Cu6AuSn in P-6m2
functional: GAM
average DOS within approximately ±0.2 eV of the Fermi level: 0.318 states/eV per atom

MnFe4Co2Pt in I4/mmm
functional: rMS-RPBEl
average DOS within approximately ±0.2 eV of the Fermi level: 0.545 states/eV per atom
spin polarisation near the Fermi level: -30.85 %
maximum local spin moment: 2.836 μ_B

Li<sub>4</sub>SnS<sub>4</sub> in I-42m, no. 121
functional: HSE06
enthalpy of formation: -1.05 eV atom⁻¹

Zr<sub>4</sub>Fe<sub>7</sub>Ge<sub>6</sub> in Im-3m, no. 229, +4.5% biaxial (001) strain at constant perpendicular cell length
functional: PBEsol
remark: doubtful
average DOS within approximately ±0.4 eV of the Fermi level: 0.854 states/eV per atom
spin polarisation near the Fermi level: -28.16 %
maximum local spin moment: 1.619 μ_B
E<sub>strain</sub>: 62.72 meV atom⁻¹
mean in-plane normal stress in the tension-positive convention: 14.25 GPa

HgZn<sub>6</sub>S<sub>7</sub> in R3m, no. 160
functional: Stillinger-Weber (force field)
compression modulus: 77 GPa

AuZn8 in I4/mmm
functional: rMS-RPBEl
average DOS within approximately ±0.2 eV of the Fermi level: 0.313 states/eV per atom

NiRu<sub>3</sub>Co<sub>2</sub> in Amm2, no. 38, (100) biaxial strain, ε = +1.5%
functional: r²SCAN
longest Ru bond length in the first coordination shell: 2.727 angstrom
perpendicular strain ε<sub>⊥</sub> along the (100) normal: -1.040 %

Be<sub>4</sub>ZnTe<sub>5</sub> in I-4m2, no. 119
functional: r²SCAN
calculated band gap: 2.29 eV

ZrRu<sub>2</sub>N in P4/nmm, no. 129, constrained to the ZrNb<sub>2</sub>N lattice
functional: PBEsol+SOC
total magnetic moment per atom: 0.12 μ_B/atom

Na2UO3 in C2/m
functional: r²SCAN
remark: doubtful
minimum optical phonon frequency ω<sub>min</sub> at the Γ point (imaginary modes negative): 74.17 cm^-1

Fe<sub>2</sub>CoGe in F-43m, no. 216, (110) biaxial strain, ε = -2%
functional: WC
total magnetic moment per atom: 1.24 μ_B/atom
observed: unstrained Fe2CoGe (F-43m): saturation moment per atom 1.25 μB (polycrystal, 5 K, SQUID magnetometry at 5 T)

MnInAl2 in I4/mmm
functional: HSE06
calculated band gap: 0.00 eV